crystal & space group & case & experiment & theory & remark & result \\
\hline
ordered TiZn0.5Cd0.5Mg2 & P4/mmm & 2:2 superlattice & - & LDA & doubtful: it includes the strain energy of another functional's geometry & formation enthalpy 0.03 eV per atom \\
Pd-Pt-Ru compound Pd5Pt5Ru2 & Pmma & 2:2 superlattice & - & GGA-PBEsol & - & formation enthalpy 0.06 eV per atom \\
C1 In2 N1 Sc6 & P4/mmm & 1:1 superlattice & - & GGA-PBEsol & - & average volume per atom 17.8 Å³ per atom \\
Ti6SnGeN2 & Amm2 & 1 + 1 superlattice & - & r²SCAN & - & average volume per atom 14.1 Å³ per atom \\
ordered BaAl0.5Ga0.5SnH & P3m1 & 2:2 superlattice & - & HSE & - & electron effective mass m* 0.30 m₀ \\
CrB-type YGe & Cmcm & - & - & rMS-RPBEl & - & N(E) within ~0.4 eV of EF 0.502 states/eV per atom \\
AlGaN2 & P3m1 & 2 + 2 superlattice & - & PET-MAD-S 1.6 (machine-learned potential) & - & ΘD (elastic) 741.0 K \\
ordered Mg0.5Zn0.5PbBi2 & P4/mmm & 1:1 superlattice & - & PET-OMat-S (machine-learned potential) & - & formation enthalpy 0.07 eV per atom \\
titanium manganese boride (TiMn2B) & Cmcm & - & - & r²SCAN & doubtful: it includes the strain energy of another functional's geometry & formation enthalpy -0.34 eV per atom \\
zinc cadmium tantalum nitride (ZnCdTaN3) & Cm & 1:1 superlattice & - & r²SCAN & - & average volume per atom 14.0 Å³ per atom \\
Sr4BiSbBr2 & P2/m & 1 + 1 superlattice & - & PBEsol+D3 & - & average volume per atom 34.7 Å³ per atom \\
In-Sn compound InSn & P-6m2 & 3:3 superlattice & - & LDA & - & average volume per atom 25.5 Å³ per atom \\
ordered NbMo2.5W2.5 & P2/c & 2:2 superlattice & - & GGA-PBEsol & - & ΘD (elastic) 404.9 K \\
Ag1 Co6 Ir1 Nb2 Ta2 & R3m & 1:1 superlattice & - & BEEF-vdW & - & N(E) within ~0.4 eV of EF 1.358 states/eV per atom \\
3R-tantalum(IV) sulfide & R3m & - & TaS2 (Fmm2): volume = 35.06 Å³/atom (diffraction) & HSE06+D3(BJ) & - & average volume per atom 18.2 Å³ per atom \\
Fe-Co-Al compound Fe2CoAl4 & I4/mmm & - & - & r²SCAN & - & lattice parameter a 5.619 Å; c lattice constant 5.669 Å; crystallographic density Dx 5.168 g/cm^3; average nearest-neighbor distance 2.440 Å; avg. distance from Al to its 6 NNs 2.440 Å \\
ordered Ta0.5Nb0.5PtSe3Te & P3m1 & 1:1 superlattice & - & optB88-vdW & - & computed band gap 0.00 eV \\
lead titanium sulfide (PbTiS3) & Pm-3m & - & - & HSE & doubtful & computed band gap 0.25 eV \\
ordered Ba0.5Sr0.5AuAs & P-6m2 & 2:2 superlattice & - & optPBE-vdW & - & average volume per atom 26.9 Å³ per atom \\
yttrium platinum lead germanide (Y2Pt4PbGe) & P-3m1 & 1:1 superlattice & - & optB88-vdW & - & N(E) within ~0.4 eV of EF 0.469 states/eV per atom \\
Ti2W2S5Se3 & Cm & - & - & r²SCAN+D3(BJ) & - & N(E) within ~0.4 eV of EF 0.468 states/eV per atom \\
Fe-Co-Pt compound FeCoPt6 & Fm-3m & 1:1 superlattice & - & PBEsol+DMFT & - & computed band gap 0.00 eV \\
UOTe (uranium oxytelluride) & P4/nmm & - & volume = 20.12 Å³/atom (diffraction) & SevenNet-l3i5 (machine-learned potential) & - & average volume per atom 20.2 Å³ per atom \\
Mn4Fe2AlGa & Pmmm & 1 + 1 superlattice & - & GGA-PBEsol & - & N(E) within ~0.4 eV of EF 0.900 states/eV per atom; degree of spin polarisation around EF 11.61 %; largest atomic spin magnetic moment 1.904 μB \\